Simulation summary

When MoSe2 (P63/mmc) is measured, the hole mass is 0.6 m_e (monolayer, 80 K, micro-ARPES). With r2SCAN+D4, averaged at 300 K, we obtain for 2H-molybdenum diselenide (P6<sub>3</sub>/mmc) a mean hole effective mass m<sub>h</sub>* of 0.89 m_0.
Calculations on LaPdIn2 (Cmcm) with PBEsol with the coupling to phonons yield a Sommerfeld coefficient of 17.17 mJ/(mol K²).
Calculations on Si2 Zr3 (P4/mbm) with DFT-r2SCAN yield an atomic volume of 19 Å³/atom.
Calculations on barium tellurite (P2<sub>1</sub>/m) with DFT-r2SCAN yield a density of 5.54 g/cm^3, a decomposition energy (negative if stable) of -27 meV/atom and a cohesive energy E<sub>c</sub> of 4.66 eV atom⁻¹.